As measured, PbS0.5Se0.5 (alloy, Fm-3m) has a band gap of 0.33 eV (300 K). According to DFT-HSE06, rhombohedral Pb2SSe in R-3m, #166 has a calculated VBM–CBM gap of 0.84 eV.
At the DD-r2SCANH level, monoclinic BaSrCd2F8 in Cm, #8 shows a calculated VBM–CBM gap of 8.84 eV.
According to DFT-r2SCAN, tetragonal BaPtNiAs2 in I-4m2, #119 has a calculated VBM–CBM gap of 0.00 eV.
At the WC+SOC level, orthorhombic Nb8AsP7 in Cmm2, #35 ((010)-plane biaxial strain: +1.6%) shows a calculated VBM–CBM gap of 0.00 eV.
According to DFT-HSE06, trigonal Ti2SSe3 in P-3m1, #164 has a calculated VBM–CBM gap of 0.00 eV.
In the lab, unstrained SiC (2H, P63mc) shows a band gap of 3.2 eV. According to HSE03, 2H-SiC (ε_[1-100] = +1.2%, uniaxial) has a calculated VBM–CBM gap of 2.96 eV.
Measurements on GaSe (P63/mmc) at ambient pressure find a band gap of 2.01 eV (295 K, photoluminescence peak). According to HSE06+D3(BJ), beta-GaSe in P63/mmc, #194 (at p = 1 GPa) has a calculated VBM–CBM gap of 1.83 eV.
At the DFT-HSE06 level, tetragonal HfRu2P2 in I4/mmm, #139 shows a calculated VBM–CBM gap of 0.00 eV.
At the r2SCAN+rVV10 level, trigonal Ca2CoO3 in P-3m1, #164 (remark: doubtful: the run may have ended in a false, metastable or unconverged electronic or spin state) shows a calculated VBM–CBM gap of 0.00 eV.
At the DD-r2SCANH level, trigonal Li4Se3S in P3m1, #156 shows a calculated VBM–CBM gap of 1.66 eV.
At the DFT-HSE06 level, orthorhombic NaLi2Se8S in Imm2, #44 shows a calculated VBM–CBM gap of 0.00 eV.
According to HSE12s, tetragonal AlBAs2 in P-4m2, #115 ((100)-plane biaxial strain: -1%) has a calculated VBM–CBM gap of 1.11 eV.